1. RbFe2F6 in Pnma: r2SCAN+U maximum local moment m_max 4.06 μB, saturation magnetization 0.00 T, energy by which FM order is favored over the best competing order -34 meV per magnetic atom
2. MnAs2O4 in P21: r2SCAN+U maximum local moment m_max 4.07 μB, saturation magnetization 0.00 T, energy by which FM order is favored over the best competing order -50 meV per magnetic atom
3. YAlCrS4 in I-4: r2SCAN+rVV10 maximum local moment m_max 3.26 μB, saturation magnetization 0.00 T, energy by which FM order is favored over the best competing order -8.9 meV per magnetic atom
4. MnHfTe3 in R-3: r2SCAN+rVV10 maximum local moment m_max 4.36 μB, saturation magnetization 0.00 T, energy by which FM order is favored over the best competing order -32 meV per magnetic atom
5. GaMo4Te4Se4 in F-43m: DFT-PBE maximum local moment m_max 0.17 μB, saturation magnetization 0.04 T, magnitude of the spin polarisation P at the Fermi energy 84 %, energy by which FM order is favored over the best competing order 5 meV per magnetic atom
6. alpha-strontium manganite in P63/mmc: DFT-PBE maximum local moment m_max 2.23 μB, saturation magnetization 0.00 T, energy by which FM order is favored over the best competing order -159 meV per magnetic atom; vs expt.: SrMnO3 (cubic perovskite, Pm-3m): ordered moment = 2.6 μB (for Mn)
7. Tl2CoI4 in P21: r2SCAN+U maximum local moment m_max 2.59 μB, saturation magnetization 0.00 T, energy by which FM order is favored over the best competing order -1 meV per magnetic atom
8. BiCrS3 in Pnma: DFT (r2SCAN) (remark: the magnetic order is undecided) maximum local moment m_max 2.77 μB, saturation magnetization 0.33 T, energy by which FM order is favored over the best competing order 0.0 meV per magnetic atom
9. CuNi3O4 in Cmmm: r2SCAN+U (remark: the magnetic order is undecided) maximum local moment m_max 1.66 μB, saturation magnetization 0.00 T
10. LuFeO3 in Pnma: r2SCAN+rVV10 maximum local moment m_max 3.70 μB, saturation magnetization 0.00 T, energy by which FM order is favored over the best competing order -228 meV per magnetic atom; vs expt.: saturation magnetisation = 0.0119 T (orthoferrite, weak net moment of canted antiferromagnet); LuFeO3 (P63cm): ordered moment = 2.84 μB (for Fe, 6 K, neutron diffraction)
11. Co4OCl6 in F-43m: r2SCAN+U maximum local moment m_max 2.49 μB, saturation magnetization 0.00 T, energy by which FM order is favored over the best competing order -35.5 meV per magnetic atom
12. PaUO4Cl2 in P-1: r2SCAN+rVV10 maximum local moment m_max 0.84 μB, saturation magnetization 0.00 T, energy by which FM order is favored over the best competing order -2 meV per magnetic atom
13. Bi2NiFeO6 in Pc: r2SCAN+U maximum local moment m_max 3.49 μB, energy by which FM order is favored over the best competing order -12 meV per magnetic atom
14. Fe3Sb in P63/mmc: DFT (r2SCAN) maximum local moment m_max 2.78 μB, saturation magnetization 1.65 T, magnitude of the spin polarisation P at the Fermi energy 34 %, energy by which FM order is favored over the best competing order 46 meV per magnetic atom
15. VMnOs2 in Fm-3m: DFT (r2SCAN) maximum local moment m_max 3.41 μB, saturation magnetization 0.83 T, magnitude of the spin polarisation P at the Fermi energy 66 %, energy by which FM order is favored over the best competing order 21.5 meV per magnetic atom
16. Sr4CrOsTc2O12 in P-1: DFT (r2SCAN) maximum local moment m_max 2.23 μB, saturation magnetization 0.00 T, energy by which FM order is favored over the best competing order -308 meV per magnetic atom
17. AgBi2F12 in P-1: DFT-PBE maximum local moment m_max 0.50 μB, saturation magnetization 0.00 T, energy by which FM order is favored over the best competing order -11 meV per magnetic atom
18. PaTiAs in P4/nmm: DFT (r2SCAN) (remark: the magnetic order is undecided) maximum local moment m_max 0.49 μB, saturation magnetization 0.23 T, magnitude of the spin polarisation P at the Fermi energy 24 %, energy by which FM order is favored over the best competing order 1 meV per magnetic atom
19. TiVBe3 in P4/mmm: DFT (r2SCAN) maximum local moment m_max 0.57 μB, saturation magnetization 0.00 T, magnitude of the spin polarisation P at the Fermi energy 0.0 %, energy by which FM order is favored over the best competing order -5 meV per magnetic atom
20. AuIrF7 in C2/c: DFT-PBE maximum local moment m_max 0.83 μB, saturation magnetization 0.00 T, magnitude of the spin polarisation P at the Fermi energy 0.0 %, energy by which FM order is favored over the best competing order -4 meV per magnetic atom
21. Mn2Ir4ZnGa in R-3m: DFT (r2SCAN) maximum local moment m_max 3.64 μB, saturation magnetization 0.00 T, magnitude of the spin polarisation P at the Fermi energy 0.0 %, energy by which FM order is favored over the best competing order -98 meV per magnetic atom
22. FeGe2N4 in I-42d: DFT (r2SCAN) maximum local moment m_max 3.26 μB, saturation magnetization 0.57 T, magnitude of the spin polarisation P at the Fermi energy 100 %, energy by which FM order is favored over the best competing order 39 meV per magnetic atom
23. Ba2Mn2P2O in R-3m: DFT (r2SCAN) maximum local moment m_max 3.86 μB, saturation magnetization 0.00 T, magnitude of the spin polarisation P at the Fermi energy 0.0 %, energy by which FM order is favored over the best competing order -350 meV per magnetic atom
24. Sr5Co2Fe2O11 in Immm: r2SCAN+U maximum local moment m_max 3.73 μB, energy by which FM order is favored over the best competing order -180.3 meV per magnetic atom